Calculated properties

We ran r²SCAN on Na₄PtIn (space group P6₃/mmc, #194) and found that its average interband ε2 from 800 to 2500 nm is 12.9, its volume-normalized absorption cross-section of a small spherical particle in water, averaged over λ = 700–1350 nm is 7.0 μm² per μm³ and its volume-normalized absorption cross-section of a small spherical particle in water, averaged over λ = 400–700 nm is 55.6 μm² per μm³.
When LiAl₂GeAs (space group P3m1, #156) (temperature: 300) is calculated with Boltzmann equation in PET-MAD, on a structure that the potential relaxed and DFT didn't, the average lattice thermal conductivity at room temperature from the Boltzmann transport equation with a machine-learned potential is 2.56 W m-1 K-1, the lattice thermal conductivity (LTC) along the highest-LTC direction, MLFF-based BTE, 300 K is 3.37 W m-1 K-1, the lattice contribution to the thermal conductivity at room temperature, minimized over direction (Boltzmann equation, ML interatomic potential) is 0.95 W m-1 K-1, the MLIP-based Boltzmann-transport lattice thermal conductivity anisotropy (highest/lowest direction) at room temperature is 3.54, the mean phonon thermal conductivity κph at room temperature for isotopically pure material (Boltzmann transport, machine-learned force field) is 2.58 W m-1 K-1 and the average fractional linewidth Γ/ω at room temperature from the phonon BTE with an ML potential is 5.90 %.
When YTaPt₂Sn₂ (space group I4̄2d, #122) is calculated with r²SCAN, the B0 is 138 GPa.
We ran r²SCAN on B20 CoGe and found that its calculated Eg is 0.0 eV. In the lab, it shows a band gap of 0 eV (metallic, no gap).
We ran G₀W₀@r²SCAN on Li₂SrPbV₂O₈ (space group P4̄, #81) (start: r²SCAN) and found that its minimum direct gap from r²SCAN-based G₀W₀ is 5.20 eV and its difference between the direct and fundamental band gaps (G0W0 from r2SCAN) is 0.00 eV.
When MnAg2 (space group I4/mmm) is calculated with r²SCAN, the cell volume per atom is 17 Å^3/atom.
We ran r²SCAN on ordered Mg₀.₈Cd₀.₂S (space group P3m1, #156) and found that its mass density is 2.65 g/cm^3, its decomposition energy ΔEd (compound minus competing phases) is 21 meV atom⁻¹ and its cohesive energy is 3.75 eV per atom.
When CuSeS (space group P2₁3, #198) is calculated with r²SCAN+rVV10, for the best-conducting or the mean polarisation (remark: above a zero of ε1 at 1.73 eV that is too damped to count), the energy ħω_pl of the lowest plasma resonance (highest-conductivity or mean polarisation) is 20.42 eV.
We ran GGA-PBEsol on ScHfB₄ (space group Pmma, #51) and found that its intrinsic (phonon-limited) resistivity along the easy transport direction at room temperature is 8.18 μΩ·cm, its maximum-to-minimum directional resistivity ratio is 1.25, its phonon-limited electrical resistivity at 77 K from the Ziman formula is 0.40 μΩ·cm, its temperature coefficient of the phonon-limited resistivity at room temperature is 0.545 % per K, its Drude relaxation time at room temperature is 26.0 fs and its ħω_p (PBEsol) is 4.47 eV.
We ran r²SCAN on La3GaN4 (space group Pmc21) and found that its mass density is 6.54 g/cm^3, its decomposition energy ΔEd (compound minus competing phases) is 81 meV atom⁻¹ and its cohesive energy is 5.47 eV per atom.
When Be₃SiAs₂Po₂ (space group P4̄m2, #115) is calculated with r²SCAN+rVV10, the B0 is 67 GPa.
We ran r²SCAN+rVV10 on InSI (space group R3m, #160) and found that its B0 is 28 GPa.
We ran HSE on LiTiNbO₅ (space group I4/m, #87) and found that its calculated Eg is 2.9 eV.
We ran r²SCAN on a NbCuGaAl(111) slab (space group Pmmm, #47) and found that its electron work function is 4.6 eV.
We ran r²SCAN on the (001) surface of MgFe2As2 (space group P-4m2) and found that its valence band maximum below the vacuum level is 3.6 eV.
When As₂S₃ (space group P3̄m1, #164) is calculated with r²SCAN+rVV10, the mass density is 3.98 g/cm^3, the decomposition energy ΔEd (compound minus competing phases) is 102 meV atom⁻¹ and the cohesive energy is 3.14 eV per atom. Experimentally, As2S3 (phase not stated) has a density of 3.4 g/cm³ (298 K) and a cohesive energy of 3.32 eV per atom (heats of formation).
We ran r²SCAN on TcOsGa2AlGe (space group C2) and found that its enthalpy of formation is -0.3 eV per atom.
When Sc₂ZnB₆ (space group Cmmm, #65) is calculated with r²SCAN, the mass density is 4.21 g/cm^3, the decomposition energy ΔEd (compound minus competing phases) is 63 meV atom⁻¹, the cohesive energy is 5.73 eV per atom and the electronic density of states at the Fermi level N(EF) is 0.18 per eV per atom.
When a Bi₁₄O₁₄(TeO₃)₄TeSe₂(100) slab (space group Fmm2, #42) is calculated with r²SCAN+rVV10, the γ_surf is 0.3 J/m2.
We ran r²SCAN on TaNb₂Sn (space group Ama2, #40) and found that its mass density is 10.83 g/cm^3, its decomposition energy ΔEd (compound minus competing phases) is 2 meV atom⁻¹, its cohesive energy is 6.20 eV per atom and its electronic density of states at the Fermi level N(EF) is 1.24 per eV per atom.
We ran HSE on Ag₂Mg₂CdTe₄ (space group C2/m, #12) and found that its calculated minimum direct band gap is 1.00 eV.
When La₃ThSi₈ (space group P6/mmm, #191) is calculated with r²SCAN, harmonic, the lowest Γ-point optical phonon frequency (r2SCAN, negative if imaginary) is 83 1/cm, the max. phonon frequency at q = 0 (r2SCAN, without NAC) is 396 1/cm, the DFT (r2SCAN) frequency of the lowest-lying period-doubling lattice mode (imaginary taken as negative) is 49 1/cm, the softest unstable phonon frequency calculated with the r2SCAN functional (negative, or 0 if there is none) is 0 1/cm, the ω_max (r2SCAN) is 403 1/cm and the r²SCAN mean phonon frequency is 195 1/cm.
When GaBi (space group P4/nmm, #129) is calculated with r²SCAN+rVV10, the cell volume per atom is 28 Å^3/atom.
When ordered Mg₀.₂Zn₀.₈S (space group P3m1, #156) is calculated with r²SCAN, the enthalpy of formation is -1.1 eV per atom.
When NaAlZr₆N₈ (space group P3m1, #156) is calculated with GGA-PBEsol, the enthalpy of formation is -1.7 eV per atom.
We ran r²SCAN on the (210) surface of Cr3Ga (space group Fm-3m) and found that its γ_surf is 2.0 J/m2.
We ran r²SCAN on Zr₃W₂N₈ (space group Cmce, #64) and found that its shear modulus μ is 78 GPa and its modulus of elasticity in tension is 203 GPa.
We ran r²SCAN on an YGeSiH₄BrF₂(001) slab (space group P2/m, #10) and found that its γ_surf is 0.0 J/m2.
We ran GGA-PBEsol on Cu₂Ta₄O₁₁ (space group C2/c, #15) and found that its calculated Eg is 1.4 eV.
We ran HSE on HfSiO4 (space group I41/amd) and found that its net magnetic moment μ is 0.0 μ_B/atom.
When a Zr₃N₄(100) slab (space group Fd3̄m, #227) is calculated with r²SCAN, the valence band maximum below the vacuum level is 4.7 eV.
We ran r²SCAN on a Co₂BeSi(110) slab (space group Fm3̄m, #225) and found that its electron work function is 5.2 eV.